DFT results

DFT (LDA) predicts that Pb₂TiSnO₆ (P4/mmm, tetragonal) (remark: doubtful) has an electron effective mass of 0.68 m_0.
DFT (LDA) predicts that ZrPt₂NiSi₄ (Pm, monoclinic) (+2.4% uniaxial strain parallel to [001]) has a density of states within about 0.2 eV of the Fermi energy of 0.557 states/eV per atom.
DFT-PBEsol predicts that nickel monosilicide (F4̄3m, cubic) has a calculated density of 4.383 g cm⁻³, an average nearest-neighbor distance ⟨dNN⟩ of 2.202 Å, a cell length a of 5.085 Å and a minimum Ni–neighbor distance d_min of 2.202 Å. In experiments on NiSi (B31 (MnP type), Pnma), the density is 5.86 g/cm³.
PET-OMat-S (machine-learned potential) gives IrPt₂NiSi₂ (R3̄m, rhombohedral) an atomic volume of 15 Å3/atom.
DFT-PBE gives ZnAl₂P₂I₂ (C2, monoclinic) a directionally averaged hole effective mass (harmonic mean) of 0.739 m_0.
rev-vdW-DF2 predicts that WMoS₂Se₂ (P3m1, trigonal) (-1.2% isotropic strain within the (0001) plane) has a theoretical min. direct gap of 1.551 eV. Experimentally, WMoS2Se2 (alloy, P63/mmc) has an optical gap of 1.74 eV (nanostructure, UV-Vis absorbance).
optB88-vdW predicts that SnGe₂Sb₂S₆ (R3m, rhombohedral) has a density of states within about 0.4 eV of the Fermi energy of 0.202 states/eV per atom.
DFT-PBE predicts that SnGe₂O₆ (C222, orthorhombic) has a cell length a of 5.533 Å, a b lattice parameter of 9.891 Å, a length of lattice vector c of 6.177 Å, a calculated density of 3.536 g cm⁻³, an average nearest-neighbor distance ⟨dNN⟩ of 1.773 Å and a minimum first-shell distance around Sn of 1.949 Å.